DFT results

compound, symmetry, system, functional, result, experiment
4H-silver, P6_3/mmc, "Ga on a lattice site (GaAg) (site 2 of 2), doped with 2.78% gallium", DFT (r2SCAN), a-axis lattice constant 2.900 Å; lattice parameter c 9.485 Å; average distance from the impurity site to the 12 nearest atoms 2.886 Å; per-atom volume change ΔV/V0 -0.251 %, -
Ca6 S5, C2/m, "Sb incorporated on the S sublattice (SbS) (site 3 of 3), sublattice concentration 1/15", DFT (r2SCAN), a-axis lattice constant 7.028 Å; lattice parameter b 12.13 Å; lattice parameter c 7.045 Å; average distance from the impurity site to the 6 nearest atoms 2.964 Å; per-atom volume change ΔV/V0 3.172 %, -
Nb5 Te4, I4/m, -, DFT (r2SCAN), a-axis lattice constant 10.38 Å; lattice parameter c 3.712 Å; volumetric mass density 8.103 g/cm^3; average distance from each atom to its closest neighbor 2.810 Å; minimum interatomic distance 2.793 Å, "a = 10.231, c = 3.719 Å (diffraction)"
As5 Ga6 Sb1, Pmm2, "Sn incorporated on the As sublattice (SnAs) (site 2 of 3), sublattice concentration 1/20", DFT (r2SCAN), a-axis lattice constant 4.061 Å; lattice parameter b 12.21 Å; lattice parameter c 5.790 Å; average distance from the impurity site to the 4 nearest atoms 2.566 Å; per-atom volume change ΔV/V0 1.027 %, -
Cr1 Mg1 O3, R-3, "Sc incorporated on the Cr sublattice (ScCr), sublattice concentration 1/8", DFT (r2SCAN), a-axis lattice constant 5.002 Å; lattice parameter c 13.70 Å; average distance from the impurity site to the 6 nearest atoms 2.075 Å; per-atom volume change ΔV/V0 1.222 %, -
Al1 La1 O6 W1, P312, -, DFT-PBEsol, a-axis lattice constant 5.058 Å; lattice parameter c 5.151 Å, -
Mn4 N3 Zn1, P6_3/mmc, "O incorporated on the N sublattice (ON) (site 1 of 2), doped with 5.56% oxygen", DFT (r2SCAN), a-axis lattice constant 2.947 Å; lattice parameter c 22.80 Å; average distance from the impurity site to the 6 nearest atoms 2.140 Å; per-atom volume change ΔV/V0 0.435 %, -
Ge7 Sn5, P-4m2, "Ga incorporated on the Ge sublattice (GaGe) (site 4 of 4), sublattice concentration 1/14", DFT (r2SCAN), a-axis lattice constant 4.253 Å; lattice parameter c 18.41 Å; average distance from the impurity site to the 4 nearest atoms 2.612 Å; per-atom volume change ΔV/V0 -0.216 %, -
O7 Sb1 Y3, Cmcm, "As incorporated on the Sb sublattice (AsSb), sublattice concentration 1/4", hybrid DFT (HSE06), a-axis lattice constant 7.374 Å; lattice parameter b 10.41 Å; lattice parameter c 7.396 Å; average distance from the impurity site to the 6 nearest atoms 1.845 Å; per-atom volume change ΔV/V0 -1.639 %, -
Ba1 O4 Ru1, P2_1/c, "S incorporated on the O sublattice (SO) (site 4 of 4), sublattice concentration 1/16", hybrid DFT (HSE06), a-axis lattice constant 7.375 Å; lattice parameter b 7.861 Å; lattice parameter c 9.396 Å; ⟨dNN⟩ at the dopant site 2.146 Å; per-atom volume change ΔV/V0 2.608 %, -
Ruddlesden–Popper bilayer strontium ruthenate, Ccce, "Bi incorporated on the Ru sublattice (BiRu), sublattice concentration 1/8", DFT (r2SCAN), a-axis lattice constant 5.594 Å; lattice parameter b 20.75 Å; lattice parameter c 5.567 Å; average distance from the impurity site to the 6 nearest atoms 2.131 Å; per-atom volume change ΔV/V0 2.657 %, -
SrCu2Al3, Cmcm, -, DFT (r2SCAN), a-axis lattice constant 10.51 Å; lattice parameter b 8.099 Å; lattice parameter c 5.156 Å, -
Ag1 In3 Ir2 Y3, P31m, "Pd incorporated on the Ir sublattice (PdIr), sublattice concentration 1/6", DFT (r2SCAN), a-axis lattice constant 7.715 Å; lattice parameter c 3.813 Å; average distance from the impurity site to the 9 nearest atoms 2.997 Å; per-atom volume change ΔV/V0 0.395 %, -
Mg4Au2In, R-3m, -, DFT (r2SCAN), a-axis lattice constant 4.661 Å; lattice parameter c 22.59 Å; volumetric mass density 7.105 g/cm^3; average distance from each atom to its closest neighbor 2.759 Å; minimum interatomic distance 2.708 Å, -
SnGe7Se3Te5, Pm, -, DFT (r2SCAN), a-axis lattice constant 8.861 Å; lattice parameter b 4.129 Å; lattice parameter c 12.45 Å, -
Be1 Se1 Te3 Zn3, Cm, -, hybrid DFT (HSE06), a-axis lattice constant 15.43 Å; lattice parameter b 4.172 Å; lattice parameter c 7.229 Å; volumetric mass density 5.367 g/cm^3; average distance from each atom to its closest neighbor 2.478 Å; lattice angle β of the conventional cell 117.5 degrees, -